DFT results

Within WC, RbBrCl2 (R-3m, rhombohedral) is found to have a hole effective mass (harmonic mean over directions) of 1.831 m0.
Within PET-MAD-S 1.6 (machine-learned potential), YCu2P2 (P-3m1) is found to have a bulk modulus of 101 GPa.
Within GGA-PBEsol, K6OTe2 (Fm-3m) is found to have a static dielectric constant of 10.0.
Within LDA, Na2YBiTe4 (P2/m, monoclinic) (remark: doubtful) is found to have a me* of 0.18 m0.
Within GGA-PBEsol, InAl2NAs2 (P3m1) (-1.5% biaxial strain in the (0001) plane) (remark: without LO-TO splitting) is found to have a maximum zone-center phonon frequency (no LO-TO splitting) of 671 cm^-1.
Within PET-OMAD-S+D3(BJ) (machine-learned potential), pyrochlore-type scandium disilicate (at 4 GPa) (remark: without LO-TO splitting) is found to have a maximum zone-center phonon frequency (no LO-TO splitting) of 885 cm^-1.
Within r²SCAN, Cd2Zn3Al (R-3m, rhombohedral) is found to have a c-axis resistivity scaling figure of merit (ρ0λ) of 7.068 10⁻¹⁶ Ω m².
Within SG4, LiNi2P2 (I4/mmm, tetragonal) ((001) plane strained biaxially by +1.5%) is found to have a mean atomic volume of 12.8 A^3/atom. When unstrained LiNi2P2 (I4/mmm) is measured, the volume is 13.04 Å³/atom (diffraction).
ZrTi3Si4 (Cm, monoclinic) (-1% strain applied along the [100] axis) was studied in HSE, where its computed band-gap energy equals 0.00 eV.
Hg6ZnS2Se5 (R3m, rhombohedral) (same cell size and shape as Cd6ZnS2Se5) was studied in r²SCAN (remark: without LO-TO splitting), where its maximum zone-center phonon frequency (no LO-TO splitting) equals 268 cm^-1.
Within LDA, LiY2C3O9F (P-6m2, hexagonal) is found to have a mean atomic volume of 9.9 A^3/atom.
Within HSE, iron thiogallate (FeGa2S4) (C2/m, monoclinic) (remark: doubtful: it includes the strain energy of another functional's geometry) is found to have a heat of formation of -0.66 eV/atom.
MgMoCu2 (P4/mmm) was studied in BLYP, where its mean atomic volume equals 14.9 A^3/atom.
Hf2In (P63/mmc) was studied in GGA-PBEsol, where its DOS near EF (about ±0.4 eV) equals 0.971 states/eV per atom, its Voigt–Reuss–Hill shear modulus equals 52.18 GPa, its Hill-averaged Young's modulus equals 136.2 GPa, its c11 equals 193.9 GPa, its c12 equals 111.8 GPa and its c13 equals 51.97 GPa.
C15 NbCr2 (Fd-3m) (+2.4% uniaxial strain along [110], other dimensions held) was studied in SCAN, where its DOS near EF (about ±0.2 eV) equals 1.065 states/eV per atom.
InLaPt4 (F-43m) was studied in r2SCAN+SOC, where its heat of formation equals -0.86 eV/atom.
Ba2ZrMnO6 (Fm-3m, cubic) was studied in r2SCAN+rVV10 (remark: not the ground state), where its mean atomic volume equals 13.0 A^3/atom.
Ca3AlO (Pm-3m) (+1% uniaxial strain along [110], other dimensions held) was studied in HSE03, where its computed band-gap energy equals 0.00 eV.
Within LDA, MnAg3S4 (I-42m, tetragonal) (remark: doubtful: it includes the strain energy of another functional's geometry) is found to have a heat of formation of -0.22 eV/atom.
Within AM05, CaPb2F6 (Immm, orthorhombic) is found to have a hole effective mass (harmonic mean over directions) of 2.979 m0.
Ti2VCN2 (Cm) was studied in GGA-PBEsol (remark: without LO-TO splitting), where its maximum zone-center phonon frequency (no LO-TO splitting) equals 641 cm^-1.
YSc2InN4 (I4/mmm, tetragonal) (-1% strain applied along the [110] axis) was studied in DD-RSH-CAM, where its computed band-gap energy equals 1.67 eV.
LiCuS (P-6m2, hexagonal) was studied in r2SCAN0, where its computed Eg (direct) equals 2.868 eV.
GaSiO3 (P-31m, trigonal) was studied in MS-PBEl, where its me* equals 0.37 m0.
Within r²SCAN, Al3Pt (Pm-3m, cubic) (remark: without LO-TO splitting) is found to have a maximum zone-center phonon frequency (no LO-TO splitting) of 359 cm^-1.
MgGeSe2 (P-3m1, trigonal) was studied in optB88-vdW, where its c13 equals 32.92 GPa, its c33 equals 113.2 GPa, its c44 equals 38.18 GPa, its polycrystalline Poisson's ratio ν (Hill average) equals 0.249, its longitudinal wave speed cL in a polycrystal equals 4.692 km/s and its polycrystalline transverse sound velocity equals 2.714 km/s.
Li2MgZnH6 (R3) (at 12 GPa) was studied in N12 (remark: without LO-TO splitting), where its maximum zone-center phonon frequency (no LO-TO splitting) equals 1632 cm^-1.
Within HISS, WRu3Al2 (P4/mmm, tetragonal) ((100) plane strained biaxially by -1%) is found to have a frequency of the lowest Γ-point optical mode (negative values denote imaginary frequencies) of 116.9 cm^-1.
Within PBEsol on HSE06 bands+SOC, Ga2SSe2 (Cm) is found to have an electron mobility averaged over all directions at 300 K of 357.9 cm2/V·s and a hole mobility μh at 300 K (averaged over directions) of 20.26 cm2/V·s.
gallium niobate (GaNbO4) (C2/m, monoclinic) was studied in PET-MAD-S 1.6 (machine-learned potential), where its mean atomic volume equals 12.5 A^3/atom. Experiment gives GaNbO4 (C2) a volume of 12.59 Å³/atom (diffraction).
AlBiO2 (C2/m, monoclinic) was studied in LDA, where its mean atomic volume equals 13.3 A^3/atom.
NaCuC2 (P4/mmm) was studied in GGA-PBEsol (remark: doubtful), where its static dielectric constant equals 7.0.